Calculated properties

At the HSE level, CaS3O10 [P21/c] shows a calculated smallest direct band-gap energy Eg,dir of 7.28 eV and a calculated energy gap including spin-orbit interaction of 7.28 eV.
According to r2SCAN+U, triclinic SrZnFeP2O8 [P-1, #2] has a calculated smallest direct band-gap energy Eg,dir of 3.19 eV.
At the r2SCAN+U level, BiCu2O2(AsO4) [Pnma] shows a calculated smallest direct band-gap energy Eg,dir of 2.01 eV and a calculated energy gap including spin-orbit interaction of 2.00 eV.
According to HSE, orthorhombic ZnLaRbS3 [Cmcm, #63] has a calculated smallest direct band-gap energy Eg,dir of 3.66 eV and a calculated energy gap including spin-orbit interaction of 3.64 eV.
At the HSE level, monoclinic PdAs2F8 [C2/m, #12] shows a calculated smallest direct band-gap energy Eg,dir of 2.77 eV and a calculated energy gap including spin-orbit interaction of 2.74 eV.
According to HSE, monoclinic NbLiK2O4 [C2/m, #12] has a calculated smallest direct band-gap energy Eg,dir of 5.80 eV and a calculated energy gap including spin-orbit interaction of 5.80 eV.
At the HSE level, Cd2Sb2O7 [Fd-3m] shows a calculated smallest direct band-gap energy Eg,dir of 2.38 eV, a calculated energy gap including spin-orbit interaction of 2.24 eV and a calculated minimum direct band gap with spin-orbit coupling of 2.35 eV.
At the HSE level, LiGdOSe [P4/nmm] shows a calculated smallest direct band-gap energy Eg,dir of 3.56 eV.
According to HSE, triclinic NbK2BrCl6 [P1, #1] has a calculated smallest direct band-gap energy Eg,dir of 1.66 eV and a calculated energy gap including spin-orbit interaction of 1.58 eV.
According to HSE, La2CuPdO6 [P21/c] has a calculated smallest direct band-gap energy Eg,dir of 1.47 eV.
At the r²SCAN level, monoclinic IrCoKSe3 [P21/m, #11] shows a calculated smallest direct band-gap energy Eg,dir of 0.77 eV and a calculated energy gap including spin-orbit interaction of 0.70 eV.
According to HSE, NaGeNbO5 [C2/c] has a calculated smallest direct band-gap energy Eg,dir of 4.47 eV and a calculated energy gap including spin-orbit interaction of 4.47 eV.
According to HSE, hexagonal CuNd3GeS7 [P63, #173] (remark: 4f levels left out) has a calculated smallest direct band-gap energy Eg,dir of 2.81 eV.
According to HSE, monoclinic NpAc2Cs3S6 [C2/m, #12] has a calculated smallest direct band-gap energy Eg,dir of 2.17 eV.
According to HSE, RbYGeSe3 [P21/m] has a calculated smallest direct band-gap energy Eg,dir of 1.59 eV and a calculated energy gap including spin-orbit interaction of 1.51 eV.
At the HSE level, monoclinic MoInO4F [C2/m, #12] shows a calculated smallest direct band-gap energy Eg,dir of 5.57 eV and a calculated energy gap including spin-orbit interaction of 5.47 eV.
At the HSE level, PbPdNpO6 [P-31c] shows a calculated smallest direct band-gap energy Eg,dir of 2.36 eV.
At the r2SCAN+rVV10 level, K2NdHoTe4 [P2/m] (remark: 4f levels left out) shows a calculated smallest direct band-gap energy Eg,dir of 1.50 eV, a calculated energy gap including spin-orbit interaction of 1.20 eV and a calculated minimum direct band gap with spin-orbit coupling of 1.20 eV.
In experiments on MgNb2O6 (Pbcn), the optical gap is 4.2 eV (single crystal, 15 K, optical absorption edge). According to GW (G0W0 from r2SCAN), MgNb2O6 [Pbcn] has a calculated smallest direct band-gap energy Eg,dir of 5.56 eV, a quasiparticle renormalization factor Z at the VBM of 0.75, a quasiparticle weight at the conduction band minimum of 0.79, a calculated energy gap including spin-orbit interaction of 5.56 eV and a calculated minimum direct band gap with spin-orbit coupling of 5.56 eV.
According to HSE, Na2FeSnF6 [P1] has a calculated smallest direct band-gap energy Eg,dir of 3.57 eV and a calculated energy gap including spin-orbit interaction of 3.40 eV.
At the HSE level, monoclinic Pu2YNa3Te6 [C2/m, #12] shows a calculated smallest direct band-gap energy Eg,dir of 1.84 eV.
At the HSE level, trigonal CsK2YbP2O8 [P-3m1, #164] shows a calculated smallest direct band-gap energy Eg,dir of 4.40 eV.
According to HSE, RbCuPu2Se4 [Cmcm] has a calculated smallest direct band-gap energy Eg,dir of 1.39 eV.
At the GW (G0W0 from r2SCAN) level, Bi2AsS2 [C2/m] shows a calculated smallest direct band-gap energy Eg,dir of 0.76 eV, a quasiparticle renormalization factor Z at the VBM of 0.77 and a quasiparticle weight at the conduction band minimum of 0.79.